Computed values

Calculations on Cd2SeTe (space group P4/nmm) (+3% uniaxial strain along [100]) with GGA-PBEsol yield a near-Fermi-level density of states (DOS, window half-width ≈ 0.2 eV) of 0.345 states/eV per atom, an E(ε) − E(0) of 3.610 meV/atom and a stress along the uniaxial loading direction (positive for tension) of 1.543 GPa. With r²SCAN, we obtain for TiNb2CoCu6 (space group P4mm) a near-Fermi-level density of states (DOS, window half-width ≈ 0.2 eV) of 0.760 states/eV per atom. With r²SCAN, we obtain for zirconium monosulfide (ZrS) (space group P4/nmm, #129) ((110) plane strained biaxially by +3%) a near-Fermi-level density of states (DOS, window half-width ≈ 0.2 eV) of 0.670 states/eV per atom, an average band velocity magnitude at EF of 4.490 10⁵ m/s, an E(ε) − E(0) of 24.93 meV/atom and a ⟨σ∥⟩ (tension positive) of 6.808 GPa. With TASK, we obtain for TiRu3Al5 (space group Imm2, #44) (under 5 GPa) a near-Fermi-level density of states (DOS, window half-width ≈ 0.2 eV) of 0.361 states/eV per atom. With LDA (VWN), we obtain for Ag6Cu (space group R-3, #148) a near-Fermi-level density of states (DOS, window half-width ≈ 0.2 eV) of 0.270 states/eV per atom. Calculations on NpCo2 (space group Fd-3m, #227) ((001) plane strained biaxially by +2.25%) with r²SCAN yield a near-Fermi-level density of states (DOS, window half-width ≈ 0.2 eV) of 1.634 states/eV per atom, a spin polarisation of the electronic states near the Fermi level of 63.39 % and a largest on-site spin moment of 3.610 μ_B. Experiment gives unstrained NpCo2 (Fd-3m) an ordered moment of 0.5 μB (powder, for Np, 5 K, polarized neutron diffraction at 60 kOe). With N12, we obtain for La3Si2 (space group P4/mbm, #127) a near-Fermi-level density of states (DOS, window half-width ≈ 0.2 eV) of 1.053 states/eV per atom. With GGA-PBEsol, we obtain for CeSc2In3 (space group P4/mmm, #123) a near-Fermi-level density of states (DOS, window half-width ≈ 0.2 eV) of 1.622 states/eV per atom, a shear modulus (VRH average) of 36.12 GPa, a Hill-averaged Young's modulus of 92.14 GPa, a second-order elastic constant C11 of 89.44 GPa, a second-order elastic constant C12 of 43.79 GPa and a second-order elastic constant C13 of 66.03 GPa. Calculations on RhIrAl (space group Fmmm, #69) with GGA-PBEsol yield a near-Fermi-level density of states (DOS, window half-width ≈ 0.2 eV) of 0.583 states/eV per atom. Calculations on MoIr (space group R-3m) with LDA yield a near-Fermi-level density of states (DOS, window half-width ≈ 0.2 eV) of 0.802 states/eV per atom, an average band velocity magnitude at EF of 6.474 10⁵ m/s and a relative energy E_rel (reference: Pmma structure) of 218.5 meV/atom. Calculations on Sc5In4Sn (space group P4/mmm, #123) (using the Sc5In4Ga cell parameters) with GGA-PBEsol yield a near-Fermi-level density of states (DOS, window half-width ≈ 0.2 eV) of 1.077 states/eV per atom. Calculations on V7Mo2 (space group C2/m) (+2.25% biaxial strain in the (100) plane, other dimensions held) with GGA-PBEsol yield a near-Fermi-level density of states (DOS, window half-width ≈ 0.2 eV) of 1.387 states/eV per atom, an E(ε) − E(0) of 19.05 meV/atom and a ⟨σ∥⟩ (tension positive) of 9.866 GPa. Calculations on Hf2Rh (space group I4/mmm, #139) (using the Ti2Rh cell parameters) with WC yield a near-Fermi-level density of states (DOS, window half-width ≈ 0.2 eV) of 0.546 states/eV per atom and an average band velocity magnitude at EF of 4.378 10⁵ m/s. Calculations on Mo2Mn (space group I4/mmm) with TPSS (remark: not the ground state) yield a near-Fermi-level density of states (DOS, window half-width ≈ 0.2 eV) of 1.140 states/eV per atom, an average band velocity magnitude at EF of 3.243 10⁵ m/s, a spin polarisation of the electronic states near the Fermi level of 50.18 % and a largest on-site spin moment of 2.182 μ_B. Calculations on Cu2HfP2 (space group P-3m1, #164) with GGA-PBEsol yield a near-Fermi-level density of states (DOS, window half-width ≈ 0.2 eV) of 0.131 states/eV per atom. Calculations on Ag2Cu3CoSn2 (space group Pm) (at 6 GPa) with r²SCAN yield a near-Fermi-level density of states (DOS, window half-width ≈ 0.2 eV) of 0.460 states/eV per atom. Calculations on CaPd3Ge (space group Imma, #74) (using the BaPd3Ge cell parameters) with r2SCAN-L yield a near-Fermi-level density of states (DOS, window half-width ≈ 0.2 eV) of 0.425 states/eV per atom. With LDA, we obtain for MoWFe2As4 (space group Pm) a near-Fermi-level density of states (DOS, window half-width ≈ 0.2 eV) of 0.709 states/eV per atom, a spin polarisation of the electronic states near the Fermi level of -49.70 % and a largest on-site spin moment of 2.033 μ_B. With LDA, we obtain for elemental silver (Ag) (space group Im-3m, #229) (under 10 GPa) a near-Fermi-level density of states (DOS, window half-width ≈ 0.2 eV) of 0.256 states/eV per atom and an average band velocity magnitude at EF of 14.37 10⁵ m/s. With TM, we obtain for RuPd3 (space group Pm-3m) a near-Fermi-level density of states (DOS, window half-width ≈ 0.2 eV) of 1.519 states/eV per atom. Calculations on Co2FeNi3 (space group P4/mmm, #123) with HSE06 yield a near-Fermi-level density of states (DOS, window half-width ≈ 0.2 eV) of 0.421 states/eV per atom, a spin polarisation of the electronic states near the Fermi level of -51.98 % and a largest on-site spin moment of 3.143 μ_B. Calculations on V2TiSi2C5 (space group P3m1) (+1% biaxial strain in the (0001) plane) with rSCAN (remark: doubtful: the average over energy may be far from the value at the Fermi level itself, and can even change the other way) yield a near-Fermi-level density of states (DOS, window half-width ≈ 0.2 eV) of 0.415 states/eV per atom. Calculations on Zr2RuGe2 (space group P4/mbm) with GGA-PBEsol yield a near-Fermi-level density of states (DOS, window half-width ≈ 0.2 eV) of 0.342 states/eV per atom, a shear modulus (VRH average) of 82.32 GPa, a Hill-averaged Young's modulus of 212.6 GPa, a second-order elastic constant C11 of 247.0 GPa, a second-order elastic constant C12 of 169.6 GPa and a second-order elastic constant C13 of 114.6 GPa. With r2SCAN+SOC, we obtain for PtAs (space group P63/mmc, #194) a near-Fermi-level density of states (DOS, window half-width ≈ 0.2 eV) of 0.513 states/eV per atom and an average band velocity magnitude at EF of 5.951 10⁵ m/s. Calculations on Hf3SSe3Te2 (space group P3m1, #156) with r2SCAN+D3(BJ) yield a near-Fermi-level density of states (DOS, window half-width ≈ 0.2 eV) of 0.157 states/eV per atom. Calculations on ScRh4In3 (space group Pmmm) (+1.5% uniaxial strain along [010]) with r²SCAN yield a near-Fermi-level density of states (DOS, window half-width ≈ 0.2 eV) of 0.298 states/eV per atom, an E(ε) − E(0) of 1.759 meV/atom and a stress along the uniaxial loading direction (positive for tension) of 2.404 GPa. Calculations on Ni3In2Sn3 (space group R-3m, #166) with r²SCAN yield a near-Fermi-level density of states (DOS, window half-width ≈ 0.2 eV) of 0.486 states/eV per atom. With LDA, we obtain for Ni2SSe2 (space group R-3m, #166) a near-Fermi-level density of states (DOS, window half-width ≈ 0.2 eV) of 0.627 states/eV per atom. Calculations on In4AlN3As2 (space group Cm, #8) (uniaxial strain ε = -2% along [010]) with HSE06 yield a near-Fermi-level density of states (DOS, window half-width ≈ 0.2 eV) of 0.060 states/eV per atom, an E(ε) − E(0) of 2.839 meV/atom and a stress along the uniaxial loading direction (positive for tension) of -2.379 GPa. With r2SCAN+rVV10, we obtain for epsilon-trinickel nitride (uniaxial strain ε = -0.5% along [1-100]) a near-Fermi-level density of states (DOS, window half-width ≈ 0.2 eV) of 0.568 states/eV per atom. With mTASK, we obtain for Y4N3 (space group R-3m, #166) (under 8 GPa) a near-Fermi-level density of states (DOS, window half-width ≈ 0.2 eV) of 0.232 states/eV per atom. With GGA-PBEsol, we obtain for SrNiPdGe (space group P-6m2, #187) (using the SrNiPdSi cell parameters) a near-Fermi-level density of states (DOS, window half-width ≈ 0.2 eV) of 0.566 states/eV per atom.